At the TPSS level, magnesia (MgO) shows a computed minimum direct band gap of 5.040 eV. Experiment gives it a band gap of 7.8 eV (direct).

At the HSE06 level, Cs5AuBr4 (space group I4/mmm) shows a computed minimum direct band gap of 3.277 eV.

According to rev-vdW-DF2, BaSrMgB2S6 (space group Cm) (+2% equibiaxial strain in (100), other strain components zero) has a computed minimum direct band gap of 1.765 eV.

According to r2SCANh, BaGaAlSe4 (space group P4/nbm) (-1.5% biaxial strain in the (001) plane) has a computed minimum direct band gap of 3.197 eV.

According to rMS-RPBEl, Ge3Si (space group R3m) (+2% biaxial strain in the (0001) plane, other dimensions held) has a computed minimum direct band gap of 0.236 eV.

According to HSE06, BeCd3Se4 (space group I-42m) has a computed minimum direct band gap of 2.016 eV.

According to LDA, HgZnTe2 (space group I-42d) (at 3 gigapascals) has a computed minimum direct band gap of 0.345 eV.

According to PBE0, KLiGa2S4 (space group I-4) has a computed minimum direct band gap of 4.409 eV.

At the r²SCAN level, Cu2ScGaS4 (space group I-4) shows a computed minimum direct band gap of 1.821 eV.

According to MGGAC, CuBiW2O8 (space group P1) has a computed minimum direct band gap of 1.432 eV. Measurements on it find a smallest direct gap of 1.95 eV (powder, optical absorption).

According to HSE12, silicon carbide (SiC) (space group P-6m2) (uniaxially strained by -3% along [0001], zero transverse strain) has a computed minimum direct band gap of 2.994 eV. As measured, unstrained SiC (3C, F-43m) has a smallest direct gap of 6.0 eV (298 K).

At the HSE06 level, stannous oxide (SnO) (space group P63mc) shows a computed minimum direct band gap of 1.267 eV. Experiment gives SnO (P4/nmm) a smallest direct gap of 2.5 eV.

At the LDA level, IrAlS (space group Pmn21) (fixed IrGaS cell) shows a computed minimum direct band gap of 0.892 eV.

At the HSE12 level, Lu2BiAsO8 (space group C2) (+2.4% equibiaxial strain in (001), other strain components zero) shows a computed minimum direct band gap of 3.357 eV.

According to r2SCAN0, Ba2BiI (space group R-3m) has a computed minimum direct band gap of 2.362 eV.

According to DD-RSH-CAM+SOC, SbNTe (space group P21/c) (+3% equibiaxial strain in (001), other strain components zero) has a computed minimum direct band gap of 1.513 eV.

At the PBEsol level, Li2SnGeSe3S (space group Cm) shows a computed minimum direct band gap of 1.527 eV.

At the TASK level, Sc3AlN4 (space group Pm-3m) (remark: doubtful: the differences between the cells may be largely numerical noise or rounding) shows a computed minimum direct band gap of 1.210 eV.

At the HSE06 level, InGa3Al4As8 (space group R3m) shows a computed minimum direct band gap of 1.369 eV.

At the PBEsol level, K2NiF4-type C2S (space group I4/mmm) (uniaxially strained by +2.4% along [110]) shows a computed minimum direct band gap of 5.055 eV.

According to v2-sregTM, gamma-selenium(IV) oxide has a computed minimum direct band gap of 4.008 eV.

At the PBEsol level, InAlAsSb (space group Pmm2) shows a computed minimum direct band gap of 0.180 eV.

According to LDA, SrGe2Br6 (space group C2/m) has a computed minimum direct band gap of 2.532 eV.

According to HSE06, RuAsP (space group Pmn21) (+3% equibiaxial strain in (001)) has a computed minimum direct band gap of 1.383 eV.